First-principles data

Compound; Symmetry; System; Functional; Remark; Result; measured
Co-Pt compound Co3Pt5; Cmmm; neutral platinum vacancy (site 2 of 3), supercell of 32 atoms, under cobalt-rich conditions; PET-OMat-S (machine-learned potential); -; formation energy 1.61 eV; -
Ti6CoSe2 (titanium cobalt selenide); P31m; neutral cobalt antisite on the selenium site, supercell size: 27 atoms; PBEsol; -; density of states within about 0.4 eV of the Fermi level 0.984 states/eV per atom; -
Pb2Rh2TiHfLi2; P-4m2; -; PBEsol; -; "onset of strong absorption (10 per μm) 1.482 eV; reflectance at 589 nm 57.68 %; refractive index at 589 nm 5.161; extinction coefficient at 589 nm 3.290; refractive index at 193 nm 1.153; extinction coefficient at 193 nm 2.183"; -
Ti-Ag-Al compound Ti2AgAl3; P3m1; -; vdW-DF-cx; doubtful: it includes the strain energy of another functional's geometry; formation energy -0.11 eV/atom; -
2H-MoTe2; P63/mmc; -; HSE06; -; "calculated widest gap near the Fermi level 1.196 eV; calculated gap between filled and empty levels 1.196 eV"; band gap = 0.86 eV (2H, 300 K, near-infrared transmission in diamond anvil cell)
Heusler Co2MnGa; Fm-3m; (110) surface, 4.0 Å film; rSCAN; doubtful; work function 4.65 eV; -
Hf-Nb-Ir compound HfNb2Ir9; P-3m1; -; r²SCAN; -; volume 15.0 Å³/atom; -
Bi2Au2AgK2Fr; C2/m; -; r²SCAN; -; mean electron effective mass 0.23 m_e; -
IrO3; R-3c; (11-20) surface, 9.6 Å film; r²SCAN; -; "mean distance to the nearest neighbour 1.838 Å; distance between the film's outermost nuclei 10.20 Å; shortest distance between two atoms 1.722 Å"; -
ZrTiNi2Ge2 (zirconium titanium nickel germanide); R3m; scandium at the zirconium position, 1 out of 4; HSE06; -; "calculated widest gap near the Fermi level 0.692 eV; calculated gap between filled and empty levels 0.000 eV"; -
Al4SbTe3; I4/mmm; -; PET-MAD-S 1.6 (machine-learned potential); -; "shear modulus (Hill average) 42.73 GPa; Young's modulus (Hill average) 105.1 GPa; elastic constant C11 140.8 GPa; elastic constant C12 25.49 GPa; elastic constant C13 28.21 GPa; elastic constant C33 137.8 GPa"; -
Ti-Ir-Zn-Ga compound TiIrZnGa; F-43m; (110) slab, film thickness 12.9 Å; r²SCAN; -; "mean distance to the nearest neighbour 2.575 Å; distance between the film's outermost nuclei 11.95 Å; shortest distance between two atoms 2.464 Å"; -
Ti6Sn2O (titanium tin oxide); P-3m1; neutral tin interstitial, 27-site supercell, all Δμ = 0 relative to the elemental phases; LDA; doubtful: it includes the strain energy of another functional's geometry; formation energy 2.94 eV; -
RaPdO3 (radium palladium oxide); P63mc; silver at the palladium position, 1 out of 6; TASK; -; "net spin moment of the cell 1.001 μB; largest spin moment on one atom 0.306 μB"; -
W-Pt-Cu compound WPt4Cu3; I4/mmm; -; PET-OMat-S (machine-learned potential); -; volume 14.3 Å³/atom; -
FePt3Ga; C2/c; (010) surface, 14.5 Å film; r²SCAN; -; net magnetic moment 0.79 μB/atom; -
W-Ni compound W7Ni6; R-3m; (10-11) slab, film thickness 8.1 Å; r2SCAN+rVV10; -; surface energy 3.58 J/m2; -
La2NiZnO6 (lanthanum nickel zinc oxide); R-3; (11-20) slab, film thickness 11.0 Å; LDA; -; calculated band gap 0.49 eV; -
Mg3Cd3Zn2Se8 (magnesium cadmium zinc selenide); P-4; -; r²SCAN; -; "lattice constant a 5.944 Å; lattice constant c 11.89 Å"; -
Fe-Pd-Pt compound Fe4Pd2Pt3; Fmm2; -; HISS; doubtful: the cells may differ in a second way, such as a distortion that only some of them made, so their differences needn't come from the stated change; largest spin moment on one atom 3.439 μB; -
PbSi2Ge3; C2221; -; B3PW91; -; calculated band gap 0.94 eV; -
Zr2VN2 (zirconium vanadium nitride); C2/m; (100) slab, film thickness 9.0 Å; MS-PBEl; -; net magnetic moment 0.31 μB/atom; -
Ca4AlGa3As4O4; Cm; -; HISS; -; hole mass (harmonic mean over directions) 0.248 m_e; -
YInO3; P63cm; Sr substituting for Y (site 2 of 2), 1 in 6; PBEsol; -; "calculated widest gap near the Fermi level 2.059 eV; calculated gap between filled and empty levels 0.000 eV"; undoped YInO3 (P63cm): band gap = 3.8 eV (powder, diffuse reflectance edge)